DFT results

Mn2CoNi in P4/mmm by MACE-MPA-0 (machine-learned potential) (remark: without LO-TO splitting) -> top optical phonon 264 cm⁻¹
KMgSb in P4/nmm by AM05 (remark: without LO-TO splitting) -> top optical phonon 270 cm⁻¹
YScGaN3 in P3m1, -2.4% biaxial strain in the (0001) plane by PBEsol (remark: without LO-TO splitting) -> top optical phonon 640 cm⁻¹
SiGe in P-3m1, -2.4% biaxial strain in the (0001) plane by GFN1-xTB (tight binding) (remark: without LO-TO splitting) -> top optical phonon 463 cm⁻¹ [experiment: Si0.5Ge0.5 (diamond-type random alloy, Fd-3m): highest zone-centre phonon = 490 cm⁻¹ (film, 300 K, Raman scattering)]